[HSE06] TaPd2Ni [P4/mmm, tetragonal]: average DOS within approximately ±0.2 eV of the Fermi level = 0.564 states/eV per atom, spin polarisation in the vicinity of the Fermi level = 83.08 %, highest spin magnetic moment among all atomic sites = 0.473 Bohr magnetons
[PBEsol] Mg3BN3 [P63/mmc], -2% biaxial strain in the (0001) plane: volume per atom = 12 A^3/atom; vs experiment: unstrained Mg3BN3 (P63/mmc): volume 12.46 Å³/atom (diffraction)
[r²SCAN] AuIn2 [I4/mcm]: ΔEf = -0.2 eV per atom; vs experiment: AuIn2 (Fm-3m): formation enthalpy -18 kcal/mol, or -0.26 eV/atom (298.15 K)
[HSE06] VGaCo2 [P4/mmm, tetragonal]: average DOS within approximately ±0.2 eV of the Fermi level = 0.327 states/eV per atom, spin polarisation in the vicinity of the Fermi level = 57.90 %, highest spin magnetic moment among all atomic sites = 1.446 Bohr magnetons
[PBEsol] BaMg2Zn [R3m]: ρ(300 K) = 63 μΩ·cm
[PET-OMAD-S (machine-learned potential)] Cs3AuSeS [R3c, rhombohedral]: bulk modulus = 16 GPa
[HSE06] Zr4RhGa [I422] (remark: without LO-TO splitting): ω_max(Γ) = 240 cm⁻¹
[HSE06] W4Ti3 [R3m]: ΔEf = 0.0 eV per atom
[mBEEF] Nb3C2 [P4/mbm, tetragonal]: volume per atom = 12 A^3/atom
[r²SCAN] TaIr2 [Cmcm, orthorhombic]: density = 20.41 g cm⁻³, nearest-neighbor distance averaged over all atoms = 2.718 Å, lattice parameter a = 8.444 Å, b lattice parameter = 4.904 Å, unit-cell parameter c = 4.443 Å, average nearest-neighbor distance at the 12-coordinate Ir site = 2.780 Å
[MS-PBEl] In2Au3Sb5 [R3m, rhombohedral]: average DOS within approximately ±0.2 eV of the Fermi level = 0.583 states/eV per atom
[HSE06] SrTa2S6 [P-31m]: harmonic mean of the directional hole effective masses = 0.652 m₀
[SevenNet-l3i5 (machine-learned potential)] YNi2Ga4 [I4/mmm, tetragonal] (remark: without LO-TO splitting): ω_max(Γ) = 245 cm⁻¹
[r2SCAN-L] ZnPdPtSi2 [C2, monoclinic]: volume per atom = 16 A^3/atom
[PBEsol] HfNb2Si2C5 [P3m1, trigonal]: elastic modulus C33 = 383.0 GPa, elastic modulus C44 = 17.35 GPa, Hill-averaged Poisson ratio = 0.372
[HISS] Fe2AlGaGe2 [P4mm] (remark: doubtful: the cells may be in different spin or electronic states, so their differences needn't come from the stated change): average DOS within approximately ±0.4 eV of the Fermi level = 0.232 states/eV per atom, highest Γ-point phonon frequency of the simulation cell = 368.8 cm⁻¹, enthalpy of mixing ΔH_mix from the P4/nmm end members FeAlGe and FeGaGe = -7.150 meV per atom
[AM05] RbCa4P2As [P4/mmm, tetragonal]: ΔEf = -0.8 eV per atom
[r²SCAN] Mo2IrAl9 [P312, trigonal]: phonon-limited basal-plane resistivity at room temperature = 45.68 μΩ·cm, phonon-induced electrical resistivity in the c direction at room temperature = 58.06 μΩ·cm, λep = 0.324, electron MFP at room temperature = 6.649 nm
[r²SCAN] zircon-type LuVO4 (remark: without LO-TO splitting): ω_max(Γ) = 922 cm⁻¹; vs experiment: highest zone-centre phonon 899 cm⁻¹ (Raman)
[HSE06] BaMgPd2Zn2 [P-3m1, trigonal], under biaxial strain of +1% in the (11-20) plane, other dimensions fixed (remark: without LO-TO splitting): ω_max(Γ) = 228 cm⁻¹
[PET-MAD-S 1.6 (machine-learned potential)] RbCdAs [P4/nmm, tetragonal]: ΔEf = -0.6 eV per atom
[GFN1-xTB (tight binding)] GeSiC [P3m1, trigonal], P = 3 GPa: average DOS within approximately ±0.2 eV of the Fermi level = 0.193 states/eV per atom
[r²SCAN] Gd3ZrO [P-4m2], -4.5% uniaxial strain along [001]: calculated bandgap energy = 0.0 eV
[AK13] ZnCd4SeTe4 [Imm2, orthorhombic]: electron effective mass = 0.17 m₀
[LDA] RuPtNi2Ge2 [P4mm] (remark: doubtful: it includes the strain energy of another functional's geometry): ΔEf = -0.3 eV per atom
[PET-MAD-S 1.6 (machine-learned potential)] Pt2CuAl3 [P4/mmm, tetragonal]: volume per atom = 14 A^3/atom
[r2SCAN+D3(BJ)-ATM] Fr3AtI2Br3Cl3 [Cm, monoclinic] (remark: doubtful): harmonic mean of the directional hole effective masses = 1.551 m₀
[vdW-DF3-opt2] YZn2Ga2 [I4/mmm, tetragonal]: average DOS within approximately ±0.2 eV of the Fermi level = 0.263 states/eV per atom
[HSE06] Pd3TeSe [R3, rhombohedral]: volume per atom = 20 A^3/atom
[PBEsol+D3] Na2InGaH4 [Amm2, orthorhombic], [001] axis strained uniaxially by +1.6%: volume per atom = 16 A^3/atom
[MACE-MPA-0 (machine-learned potential)] Pd2CuSn4 [R-3m, rhombohedral], +0.8% equibiaxial strain in (10-10): E_strain = 0.592 meV per atom, average in-plane stress (tensile positive) = 0.553 GPa
[r²SCAN] Hg3In3As2PSe3 [Cm, monoclinic], under biaxial strain of +4.5% in the (010) plane, other dimensions fixed: E_strain = 41.49 meV per atom, average in-plane stress (tensile positive) = 4.702 GPa